Simulation summary

We ran SOGGA on zinc-blende MnN [F-43m] and found that its density of states within about 0.2 eV of the Fermi level is 0.584 states/eV per atom and its mean Fermi velocity is 1.436 10⁵ m/s.
We ran PET-OMat-S+D3(BJ) (machine-learned potential) on In3AlP3As [Cm] (remark: without LO-TO splitting) and found that its highest zone-center phonon is 418 cm-1.
When ScMgLa2 [Pmm2] is calculated with DFT (PBEsol) (remark: without LO-TO splitting), the highest zone-center phonon is 206 cm-1.
We ran DFT (PBEsol) on SrCaTiPtO6 [I-4] and found that its highest zone-centre vibration of the computed cell is 794.7 cm⁻¹.
We ran DFT (r2SCAN) on Si4Ge3C [Cm] and found that its calculated band gap is 0.00 eV.
When HfAu2Cu [P4/mmm] is calculated with DFT (r2SCAN), the density is 15.71 g/cm³, the mean distance to the nearest neighbour is 2.748 Å, the lattice constant a is 3.180 Å, the lattice constant c is 6.649 Å and the mean distance from the Hf site to its 12 nearest neighbours is 2.995 Å.
We ran DFT (r2SCAN) on In2S3 [C2/m] and found that its static dielectric constant is 25.8. When In2S3 (I41/amd) is measured, the static permittivity is 13.5.
We ran N12 on TiWCrC3 [P3m1] (fixed TiWTaC3 cell) and found that its magnetic moment is 0.31 μB/atom.
We ran GFN1-xTB (tight binding) on BN [F-43m] (under biaxial strain of +0.5% in the (111) plane) and found that its volume is 5.9 Å³/atom. Experiment gives unstrained BN (F-43m) a volume of 5.91 Å³/atom (diffraction).
When Sn2Ge2STe3 [R3m] (+3% biaxial strain in the (0001) plane, other dimensions held) is calculated with PBE0, the calculated smallest direct gap is 1.505 eV.
When Sc3In2Sn [P4/mmm] is calculated with DFT (r2SCAN), the density of states within about 0.4 eV of the Fermi level is 0.881 states/eV per atom and the highest zone-centre vibration of the computed cell is 241.1 cm⁻¹.
We ran hybrid DFT (HSE06) on In4AlP5 [Imm2] and found that its electron effective mass is 0.11 m_e.
We ran r2SCAN+rVV10 on TlTeH [P-1] (under biaxial strain of -0.8% in the (100) plane) and found that its volume is 29.3 Å³/atom.
When GeSbTe3 [P21/m] (under an applied pressure of 0.5 GPa) is calculated with rVV10, the lowest optical phonon at the zone centre (negative if imaginary) is 34.47 cm⁻¹.
We ran DFT (PBEsol) on MgCd3HgS5 [R3m] and found that its calculated smallest direct gap is 0.655 eV.
When GaAl3N3P [Amm2] is calculated with PET-OMat-S+D3(BJ) (machine-learned potential), the formation energy is -0.87 eV/atom.